r2SCANh predicts that orthorhombic ZnBeO2 (#33) has a calculated energy band gap of 4.52 eV.

hybrid DFT (HSE06) gives orthorhombic SrZnSnSe4 (#40) a calculated energy band gap of 2.69 eV. In experiments on SrZnSnSe4 (orthorhombic), the band gap is 1.82 eV.

DD-r2SCANH with spin-orbit coupling gives orthorhombic LaBiF6 (#38) a calculated energy band gap of 7.34 eV.

hybrid DFT (HSE06) gives tetragonal Ba2HfS4 (#139) a calculated energy band gap of 1.63 eV.

hybrid DFT (HSE06) predicts that trigonal K2SnAs2S6 (#147) has a calculated energy band gap of 1.94 eV. As measured, it has a band gap of 1.89 eV (powder, diffuse reflectance).

hybrid DFT (HSE06) gives trigonal WTeSe (#164) a calculated energy band gap of 1.14 eV.

hybrid DFT (HSE06) predicts that triclinic BGGSe (#1) has a calculated energy band gap of 2.86 eV. Measurements on BaGa2GeSe6 (R3) find a band gap of 2.38 eV.

hybrid DFT (HSE06) predicts that triclinic Ag5Cr2F12 (#2) has a calculated energy band gap of 0.00 eV.

DD-r2SCANH with spin-orbit coupling predicts that Bi2O2Se (I4/mmm) has a calculated energy band gap of 1.00 eV.

hybrid DFT (HSE06) predicts that CaSb4O9 (P2/c) has a calculated energy band gap of 3.45 eV.

DFT (PBEsol) predicts that cubic ZnIn5S8 (#216) has a calculated energy band gap of 0.00 eV.

DD-RSH-CAM with spin-orbit coupling gives trigonal BiAlTeO6 (#149) a calculated energy band gap of 4.17 eV.